Compound  Symmetry  System  experiment  Functional  Result
thallium gadolinium bromide (TlGdBr6)  F222, No. 22  -  -  r2SCAN+rVV10  cell volume per atom 46 Å³/atom
Ti2VH7  Cmcm  -  -  DFT-PBEsol  ΔEf -0.4 eV/atom
NaB2CN  Pbcm  -  -  G₀W₀@r2SCAN  offset of the lowest direct bandgap above the fundamental bandgap in one-shot GW before excitonic corrections 0.60 eV
Cu2GeSe3  C2  -  Cu2GeSe3 (Cc): formation enthalpy = -173.9 kJ/mol (powder, 298 K, EMF with a solid Cu+ electrolyte)  DFT-PBE  ΔEf -0.2 eV/atom
Li2SrSiO4  I-42m, No. 121  -  -  DD-r2SCANH with spin-orbit coupling  difference between the lowest direct and fundamental band gaps (E_dir − Eg) in DD-r2SCANH 0.46 eV
ScPtGe  F-43m  -  -  DFT-r2SCAN  ΔEf -1.0 eV/atom
rubidium thorium bromide (Rb2ThBr6)  Fm-3m, No. 225  -  -  PBEsol, harmonic  lowest zone-centre optic phonon wavenumber calculated with PBEsol (negative when imaginary) -28 cm-1; ω_max(Γ) (PBEsol, no NAC) 192 cm-1; PBEsol frequency of the softest cell-doubling mode (negative values denote imaginary modes) -28 cm-1; most negative imaginary-mode wavenumber calculated with the PBEsol functional (0 if none) -28 cm-1; maximum phonon frequency (PBEsol) 213 cm-1
intermetallic Sr3Mg2Zn4Ga6  I4/mmm, No. 139  -  -  DFT-r2SCAN  ΔEf -0.4 eV/atom
TaNF  I4/mmm, No. 139  -  -  DFT-r2SCAN  ΔEf -2.1 eV/atom
cesium magnesium bromide (CsMgBr3)  Pm-3m, No. 221  -  -  HSE06 under pressure (with r2SCAN+rVV10's cells and pressures)  volume deformation potential aV of the HSE06 gap -4.00 eV; derivative of the minimum direct HSE06 bandgap with respect to ln V -4.02 eV
potassium titanium oxide (K2Ti2O5)  C2/m, No. 12  -  -  r2SCAN+rVV10  net magnetization 0.0 μ_B/atom
full-Heusler Fe2MnSi  -  -  -  DFT-PBE  E_compound − E_competing phases -2 meV/atom; energy of cohesion 4.91 eV/atom; N(EF) 0.78 per eV per atom
sodium lithium scandium phosphide (Na2LiScP2)  Ibam, No. 72  -  -  HSEsol  computed bandgap 1.6 eV
barium lutetium oxide (BaLu2O4)  Pnma, No. 62  non-spin-polarized  -  DFT-HSE06  cell volume per atom 15 Å³/atom
scandium copper telluride (Sc4CuTe2)  I4/mcm, No. 140  -  -  DFT-PBE  density 5.07 g/cm^3; energy of cohesion 4.23 eV/atom; N(EF) 0.91 per eV per atom
CsNi2Te2  I4/mmm  double counting: fixed, kelvin: 600  -  PBEsol+DMFT at 600 K with a fixed double counting  share of the density of states projected onto magnetic ions at the poorer gap edge in dynamical mean-field theory (0 if there is no gap or a wide band sets it) 0.0 %
Y2MnCo3  C2/m  -  -  DFT-r2SCAN  ΔEf -0.1 eV/atom
Ni8H  P-3m1  double counting: fixed, kelvin: 600  -  PBEsol+DMFT at 600 K with a fixed double counting  share of the density of states projected onto magnetic ions at the poorer gap edge in dynamical mean-field theory (0 if there is no gap or a wide band sets it) 0.0 %
strontium zirconium tin oxide (Sr2ZrSnO6)  P21/c, No. 14  -  -  DFT-r2SCAN  ΔEf -3.1 eV/atom
magnesium niobium nitride (Mg2NbN3)  P-1, No. 2  -  -  DFT-r2SCAN  cell volume per atom 10 Å³/atom
thallium lutetium selenide (TlLuSe2)  Fd-3m, No. 227  -  -  r2SCAN+rVV10  density 8.15 g/cm^3; E_compound − E_competing phases 63 meV/atom; energy of cohesion 4.56 eV/atom
scandium cobalt germanide (ScCoGe2)  Immm, No. 71  -  ScCoGe2 (Pbam): volume = 15.38 Å³/atom (diffraction)  DFT-r2SCAN  cell volume per atom 16 Å³/atom
rubidium gold chloride (RbAuCl2)  Pa-3, No. 205  -  -  DFT-r2SCAN  net magnetization 0.0 μ_B/atom
europium magnesium bismuth antimonide (EuMg5Bi2Sb2)  P-3m1, No. 164  -  -  DFT-r2SCAN  ΔEf -0.6 eV/atom
P  P6/mmm, No. 191  -  P (Cmce): volume = 19.03 Å³/atom (293 K, diffraction)  r2SCAN+rVV10  cell volume per atom 15 Å³/atom
UAsS  P4/nmm, No. 129  -  density = 9.326 g/cm³ (PbFCl type, X-ray diffraction)  DFT-PBE  density 9.46 g/cm^3; E_compound − E_competing phases -92 meV/atom; energy of cohesion 5.24 eV/atom; N(EF) 1.96 per eV per atom
FeCrVO7  P1  -  -  r2SCAN+U  ΔEf -1.9 eV/atom
Rb2NbBr6Cl  Fd-3m  no spin  -  DFT-r2SCAN  computed bandgap 1.8 eV
tantalum aluminum carbide (Ta4AlC3)  P63/mmc, No. 194  -  -  r2SCAN+rVV10  net magnetization 0.0 μ_B/atom
lithium scandium oxide (LiScO2)  I41/amd, No. 141  -  -  DFT-r2SCAN  cell volume per atom 10 Å³/atom
Ac2CoInO6  C2/m  -  -  r2SCAN+U  density 9.26 g/cm^3; E_compound − E_competing phases 32 meV/atom
samarium thorium cobalt boride (Sm4ThCo2B6)  R-3m, No. 166  -  -  DFT-r2SCAN  cell volume per atom 16 Å³/atom